cubic FePd intermetallic (space group Pm$\bar{3}$m) by r2SCAN meta-GGA (remark: not the ground state) → formation energy 0.0 eV per atom
Mo₃ReS₈ (space group Pmm2) by AM05 → density of states within about 0.4 eV of the Fermi level 0.240 states/eV per atom
orthorhombic ordered Ge$_{1.5}$Si$_{1.5}$N$_{4}$ (space group Imm2), +2% biaxial strain in the (001) plane by PET-OMat-S+D3(BJ) (machine-learned potential) → volume 9 Å³ per atom
orthorhombic Pd$_{5}$NiGe$_{3}$ (palladium nickel germanide) (space group Amm2), +2.4% uniaxial strain along [010] by DFT (PBEsol) → volume 14 Å³ per atom
wurtzite CdS (space group P63mc) by DFT (PBEsol) (remark: without LO-TO splitting) → highest zone-center phonon 296 cm⁻¹; vs experiment: CdS (F-43m): highest zone-centre phonon = 246 cm⁻¹ (film, 4.1 nm, 100 K, in situ resonant Raman)
cubic ordered Al$_{0.75}$In$_{0.25}$P (space group Pm$\bar{3}$m) by DFT (PBEsol) → volume 17 Å³ per atom
Pt2Ni2SiGe3 (space group Pm) by PET-OMat-S (machine-learned potential) → volume 15 Å³ per atom
Pt2NCl (space group P42), +1% biaxial strain in the (001) plane by DFT (PBE) → lattice constant a 7.586 Å, lattice constant c 5.918 Å, density 8.574 g/cm³, mean distance to the nearest neighbour 2.015 Å, shortest distance from Cl to its first shell of neighbours 2.329 Å, longest distance from Cl to its first shell of neighbours 2.486 Å
tetragonal AlGa$_{2}$N$_{3}$ (aluminum gallium nitride) (space group I$\bar{4}$m2) by HSE06@PBE → calculated smallest direct gap 3.761 eV; vs experiment: AlGa2N3 (alloy, P63mc): band gap = 4.09 eV (film, photoluminescence peak)
trigonal ordered Ga$_{0.5}$In$_{0.5}$Sb (space group P3m1), +2% biaxial strain in the (0001) plane by PBE+D3 → calculated band gap 0.0 eV; vs experiment: unstrained Ga0.5In0.5Sb (alloy, F-43m): band gap = 0.34 eV
monoclinic Ni$_{2}$Bi$_{3}$Sb (nickel bismuth antimonide) (space group P2$_{1}$) by DFT (PBE) → largest spin moment on one atom 0.000 μB
PbBi$_{2}$Te$_{4}$ (lead bismuth telluride), isolated sheet by WC → calculated band gap 1.0 eV
orthorhombic BaZrGa$_{2}$Pb$_{2}$ intermetallic (space group Amm2) by DFT (PBEsol) (remark: doubtful: it includes the strain energy of another functional's geometry) → formation energy -0.3 eV per atom
beta-Ga$_{2}$Se$_{3}$ (space group Cc), -2.25% biaxial strain in the (001) plane by DFT (PBEsol) → volume 24 Å³ per atom; vs experiment: unstrained Ga2Se3 (Cc): volume = 24.56 Å³/atom (diffraction)
hexagonal ordered Mo$_{0.5}$W$_{0.5}$N (space group P$\bar{6}$m2), P-6m2 order with 8% unlike pairs by WC (remark: doubtful: it includes the strain energy of another functional's geometry) → formation energy -0.4 eV per atom
hexagonal ordered GaTe$_{0.5}$Se$_{0.5}$ (space group P$\bar{6}$m2) by GLLB-SC → calculated smallest direct gap 0.502 eV; vs experiment: GaTe0.5Se0.5 (alloy, monoclinic, C2/m): band gap = 1.8 eV (nanostructure, photoluminescence)